Calculated properties

V2O5 in C2/m was studied in DFT-r2SCAN, where its formation energy from the elements equals -2.42 eV/atom. Experimentally, V2O5 (Pmmn) has a formation enthalpy of -1562 kJ/mol (298 K).
NaMnInS3 in P21 was studied in DFT-r2SCAN, where its formation energy from the elements equals -1.07 eV/atom.
CaMg2FeNi8 in R-3m was studied in DFT-r2SCAN, where its formation energy from the elements equals -0.11 eV/atom.
Within r2SCAN+rVV10, orthorhombic TlAl2F7 in Cmcm, No. 63 is found to have a formation energy from the elements of -3.52 eV/atom.
cubic Eu2Nb2O7 in Fd-3m, No. 227 was studied in DFT-r2SCAN, where its formation energy from the elements equals -3.17 eV/atom.
monoclinic TmMn6Fe6 in Cm, No. 8 was studied in DFT-r2SCAN, where its formation energy from the elements equals 0.03 eV/atom.
Within r2SCAN+rVV10, hexagonal NbTe2 in P63/mmc, No. 194 is found to have a formation energy from the elements of -0.53 eV/atom.
orthorhombic K2Pd3S4 in Fddd, No. 70 was studied in DFT-r2SCAN, where its formation energy from the elements equals -0.84 eV/atom.
Within DFT-r2SCAN, orthorhombic TlAuBrCl in Ima2, No. 46 is found to have a formation energy from the elements of -0.66 eV/atom.
orthorhombic Li2Tl2SnTe4 in Fmm2, No. 42 was studied in r2SCAN+rVV10, where its formation energy from the elements equals -0.58 eV/atom.
orthorhombic Zn3MnS4 in Pmc21, No. 26 was studied in DFT-r2SCAN, where its formation energy from the elements equals -1.01 eV/atom.
rhombohedral Ge3Ir2S3 in R-3, No. 148 (non-spin-polarized) was studied in DFT-PBE, where its formation energy from the elements equals -0.43 eV/atom.
cubic BaZrO3 in Pm-3m was studied in DFT-r2SCAN, where its formation energy from the elements equals -3.60 eV/atom. As measured, BaZrO3 (Pm-3m) has a formation enthalpy of -1780 kJ/mol (298 K, Barin's thermochemical tables).
Within DFT-r2SCAN, hexagonal BaCdO2 in P63/mmc, No. 194 is found to have a formation energy from the elements of -1.83 eV/atom.
Within DFT-r2SCAN, tetragonal Ba3Mn2Hg2As2 in I4/mmm, No. 139 is found to have a formation energy from the elements of -0.80 eV/atom.
Within DFT-r2SCAN, tetragonal SrZnCl4 in I41/a, No. 88 is found to have a formation energy from the elements of -2.12 eV/atom.
Within DFT-PBE, orthorhombic Ta4NbSi2B in Ima2, No. 46 is found to have a formation energy from the elements of -0.65 eV/atom.
U2O3Cl4 in C2/m was studied in r2SCAN+rVV10, where its formation energy from the elements equals -2.72 eV/atom.
EuO(OH) in R-3m was studied in DFT-PBE, where its formation energy from the elements equals -2.17 eV/atom.
Within DFT-r2SCAN, rhombohedral LaNb3O6 in R32, No. 155 is found to have a formation energy from the elements of -2.99 eV/atom.
orthorhombic LiMn4AsTe3 in P2221, No. 17 was studied in r2SCAN+rVV10, where its formation energy from the elements equals -0.60 eV/atom.
Within DFT-r2SCAN, orthorhombic Ba2ZnAs2 in Ibam, No. 72 is found to have a formation energy from the elements of -1.17 eV/atom.
trigonal AlSb in P-3m1, No. 164 was studied in DFT-PBE, where its formation energy from the elements equals -0.05 eV/atom. In the lab, AlSb (F-43m) shows a formation enthalpy of -50.2 kJ/mol.
Within DFT-r2SCAN, rhombohedral OsBeB3 in R3m, No. 160 is found to have a formation energy from the elements of 0.10 eV/atom.